Simulation summary

Ga3BP4 [R3m], -2% uniaxial strain parallel to [0001] by r²SCAN (remark: doubtful) => one-third of the trace of the high-frequency dielectric tensor 9.561, static refractive index n(0) averaged over directions 3.092
AlGaIn2P4 [Pm] by GFN1-xTB (tight binding) => mean atomic volume 23.9 A^3/atom
Mo3NbSe2Te6 [P3m1] by r2SCAN+rVV10 => mean atomic volume 24.8 A^3/atom
CuAg4In3 [P-6m2] by rVV10 (remark: doubtful) => density of states within about 0.2 eV of the Fermi energy 0.393 states/eV per atom
CuGaO2 [Pna21] by optB88-vdW => calculated lowest direct bandgap 0.214 eV [observed: optical gap = 1.47 eV (at an unstated temperature, by diffuse reflectance, on a powder)]
Hg3SeTe2 [I-4m2], -1.5% uniaxial strain parallel to [100] by r²SCAN => lowest Γ-point phonon frequency excluding acoustic modes (imaginary reported as negative) 13.88 cm-1
RhWTi2 [P4/mmm] by OFR2 => density of states within about 0.2 eV of the Fermi energy 0.636 states/eV per atom, average Fermi velocity 3.782 10⁵ m/s
Zr2InAlC [P4/mmm] by PBEsol => calculated bandgap energy 0.00 eV
LaAlSe2 [P21], on the lattice of LaGaSe2 by HSE06 => calculated lowest direct bandgap 1.039 eV
HfVC [Pmn21] by HSE06 => heat of formation -0.56 eV/atom
LiRbSe [P4/nmm] by LDA => G_Hill 14.19 GPa, isotropic Young's modulus in the Voigt–Reuss–Hill (VRH) scheme 36.27 GPa, C11 53.81 GPa, C12 11.59 GPa, C13 18.10 GPa
AuBaSi3 [I4mm] by WC => mean atomic volume 20.3 A^3/atom